First-principles data

Al3BN2P2 (Cm, #8), constrained to the Al3BN2As2 lattice by HSE03 -> calculated smallest direct gap 1.066 eV
ZrHfGeS6 (P3m1) by HSE -> calculated smallest direct gap 1.999 eV
InAlP2 (P3m1, #156), (0001) plane strained biaxially by +3% by HSE -> calculated smallest direct gap 2.065 eV; vs expt.: In0.5Al0.5P (zincblende random alloy, F-43m): smallest direct gap = 2.6 eV (film, low-temperature optical absorption)
LaScO3 (R-3), on the lattice of LaLuO3 by B3PW91 -> calculated smallest direct gap 5.922 eV; vs expt.: unstrained LaScO3 (Pnma): band gap = 6.0 eV (onset of optical conductivity)
SrPbHgO2ICl (Cm) by HSE -> calculated smallest direct gap 3.703 eV
Zn2SnSe4 (I-4, #82), external pressure of 3 GPa by GGA-PBEsol -> calculated smallest direct gap 0.771 eV
RbKZnSn (P2_1/m, #11), (001) plane strained biaxially by +2.4% by LDA (remark: doubtful: the k-points may have missed a band edge, or a crossing of bands) -> calculated smallest direct gap 0.586 eV
CdZn2Te3 (P3m1, #156) by RS-DDH -> calculated smallest direct gap 1.679 eV
BAlAs2 (Pmm2, #25), (001) plane strained biaxially by -1.5% by HSE -> calculated smallest direct gap 0.785 eV, energy relative to the unstrained cell 4.945 meV/atom, mean in-plane stress, positive in tension -2.991 GPa
CsMgBiBr6 (P312) by SOGGA -> calculated smallest direct gap 3.550 eV
In2AlGaS4 (P1, #1) by HSE -> calculated smallest direct gap 1.727 eV
Sn2CGe (I-42d, #122) by HSE -> calculated smallest direct gap 0.495 eV
Cs3FBr2 (P-3m1) by HSE -> calculated smallest direct gap 5.552 eV
NH4At (Imm2, #44), (001) plane strained biaxially by +1% by PBEsol0 -> calculated smallest direct gap 4.422 eV
27R-silicon carbide by GW (G0W0@r²SCAN) -> calculated smallest direct gap 4.181 eV; vs expt.: SiC (3C, F-43m): smallest direct gap = 6.0 eV (298 K)
Li3PS4 (I-43m) by SOGGA11-X -> calculated smallest direct gap 4.953 eV
TiZrSnSe6 (R3, #146) by r²SCAN -> calculated smallest direct gap 0.567 eV
Zn2PBr (I-42d, #122), under uniaxial strain of -1.5% in the [001] direction, other dimensions fixed by RS-DDH -> calculated smallest direct gap 3.063 eV
InGaBP3 (P3m1, #156) by LDA -> calculated smallest direct gap 0.258 eV
BaSb2B2O7 (R32) by GGA-PBEsol -> calculated smallest direct gap 2.924 eV
RhPS (P2_13, #198), constrained to the RhPSe lattice by HSE -> calculated smallest direct gap 2.285 eV
HfGeO4 (I41/a) by HSE -> calculated smallest direct gap 6.361 eV
zirconium(IV) nitride (R-3m, #166), (0001) plane strained biaxially by +1.6% by DD-RSH-CAM -> calculated smallest direct gap 2.005 eV; vs expt.: unstrained Zr3N4 (cubic (c-Zr3N4), I-43d): band gap = 1.6 eV
Sn3MgSSe3 (R3m, #160), constrained to the Sn3CdSSe3 lattice by vdW-DF2 (remark: doubtful: it relaxed to a cell whose proportions differ from the given one's by over 8%) -> calculated smallest direct gap 1.023 eV